{"formula": "CdZnTe2", "sg": "P3m1", "xc": "PBEsol0", "calculated band gap [eV]": 2.0}
{"formula": "monoclinic ordered ZnS0.75Te0.25", "sg": "No. 8", "xc": "PBE+D3(BJ)", "remark": "without LO-TO splitting", "highest zone-center phonon [cm-1]": 313}
{"formula": "tetragonal NbTiN2", "sg": "No. 123", "case": "ε_biax = -1% in the (100) plane", "xc": "WC", "density of states within about 0.2 eV of the Fermi level [states/eV per atom]": 0.434, "mean Fermi velocity [10⁵ m/s]": 8.117}
{"formula": "cubic Ba2LuSbO6", "sg": "No. 225", "xc": "r²SCAN", "volume [Å³/atom]": 15}
{"formula": "tetragonal ordered PbZr0.5Ti0.5O3", "sg": "No. 123", "xc": "PBE", "lowest optical phonon at the zone centre (negative if imaginary) [cm⁻¹]": -231.9, "mean electronic relative permittivity": 7.492, "long-wavelength refractive index (mean over directions)": 2.737, "experiment": "PbZr0.5Ti0.5O3 (alloy, P4mm): refractive index = 2.54 (film, ellipsometry at 633 nm); PbZr0.5Ti0.5O3 (perovskite, P4mm): electronic permittivity = 5.64 (film, spectroscopic ellipsometry)"}
{"formula": "monoclinic ordered Sn0.5Si4.5C", "sg": "No. 8", "case": "uniaxial strain ε = -3% along [010]", "xc": "SCAN", "density of states within about 0.4 eV of the Fermi level [states/eV per atom]": 0.136}
{"formula": "trigonal Mg2AsCl", "sg": "No. 156", "case": "ε_biax = -1.2% in the (0001) plane", "xc": "PBEsol", "lattice constant a [Å]": 3.984, "lattice constant c [Å]": 6.536, "density [g/cm³]": 2.939, "mean distance to the nearest neighbour [Å]": 2.525, "shortest distance from As to its first shell of neighbours [Å]": 2.567, "longest distance from As to its first shell of neighbours [Å]": 2.656}
{"formula": "FeB-type TiSi", "case": "uniaxial strain ε = +3% along [010]", "xc": "r²SCAN", "density of states within about 0.2 eV of the Fermi level [states/eV per atom]": 0.277, "energy relative to the unstrained cell [meV/atom]": 9.329, "uniaxial stress, positive in tension [GPa]": 6.694}
{"formula": "Ba3SrMn4O12", "sg": "P-3m1", "xc": "PBE", "remark": "not the ground state", "lattice constant a [Å]": 5.663, "lattice constant c [Å]": 9.336, "density [g/cm³]": 5.836, "mean distance to the nearest neighbour [Å]": 2.114}
{"formula": "Ge8SSe4Te3", "sg": "Pm", "xc": "SCAN", "hole mass (harmonic mean over directions) [m_e]": 0.439}
{"formula": "Nb2O5", "sg": "Cmmm", "xc": "PET-OMAD-S (machine-learned potential)", "volume [Å³/atom]": 14, "experiment": "Nb2O5 (C2/c): volume = 11.91 Å³/atom (diffraction)"}
{"formula": "tetragonal Sr2HfPbO6", "sg": "No. 123", "xc": "vdW-DF-C09", "formation energy [eV/atom]": -2.8}
{"formula": "ZrSe3", "case": "two-dimensional crystal, under an in-plane biaxial strain of -0.8%", "xc": "PBE", "remark": "doubtful: the gap is so narrow that the bands may be crossed or inverted", "calculated smallest direct gap [eV]": 0.382}
{"formula": "paraelectric SbSI", "case": "+2.4% strain along [010], no Poisson relaxation", "xc": "r2SCAN+D3(BJ)", "calculated band gap [eV]": 1.9, "experiment": "unstrained SbSI (Pnma): band gap = 1.9 eV (powder, room-temperature diffuse reflectance)"}
{"formula": "hcp Mg", "case": "under 1.5 GPa", "xc": "PET-OMat-S (machine-learned potential)", "volume [Å³/atom]": 22, "experiment": "Mg (P63/mmc) at ambient pressure: volume = 23.24 Å³/atom (diffraction)"}
{"formula": "monoclinic PbSi5Ge6", "sg": "No. 8", "xc": "PBEsol", "formation energy [eV/atom]": 0.1}